| compound | symmetry | case | functional | result | observed |
|---|---|---|---|---|---|
| cristobalite-like BO4P | - | 12 GPa | vdW-DF3-opt1 | calculated smallest direct gap 8.507 eV | - |
| trigonal Cd3HgTe6Zn2 | P3m1 | - | r2SCAN | calculated smallest direct gap 0.803 eV | - |
| GaAl2B2P5 | R3m | on the lattice of GaAl2B2As5 | PBEsol | calculated smallest direct gap 0.732 eV | - |
| orthorhombic ordered Al0.5Ga0.5OCl | Pmm2 | with the lattice vectors of AlInO2Cl2 | r2SCAN+D3(BJ)+SOC | calculated smallest direct gap 4.767 eV | - |
| triclinic ordered AlTe0.75Se0.25At | P1 | 2 GPa | HSE06+D3 | calculated smallest direct gap 1.857 eV | - |
| SrCaZr2O6 | Imm2 | on the lattice of SrCaTi2O6 | rSCAN | calculated smallest direct gap 4.569 eV | - |
| monoclinic ordered Mg0.25Zn0.75S | Pm | - | PBEsol | calculated smallest direct gap 2.297 eV | Mg0.25Zn0.75S (alloy, P63mc): band gap 3.95 eV (film, 300 K, optical transmission) |
| tetragonal AlNaSe2 | I-42d | - | r2SCAN | calculated smallest direct gap 3.356 eV | - |
| C40 MoSi2 | - | biaxially strained by +2.4% in the (10-10) plane | HSE06 | calculated smallest direct gap 1.122 eV; energy relative to the unstrained cell 24.67 meV/atom; mean in-plane stress, positive in tension 11.96 GPa | - |
| tetragonal AsCa2NSr | P4/mmm | - | DD-r2SCANH | calculated smallest direct gap 1.329 eV | - |
| rhombohedral CdO3Si | R-3 | - | GW (G₀W₀@HSE06) | calculated smallest direct gap 5.024 eV | CdO3Si (P21/c): band gap 5.1 eV (powder, 10 K, synchrotron UV-VUV luminescence excitation edge) |
| triclinic S3Sb2 | P-1 | - | DSH | calculated smallest direct gap 2.869 eV | S3Sb2 (Pnma): smallest direct gap 1.72 eV (single crystal, direct, optical absorption) |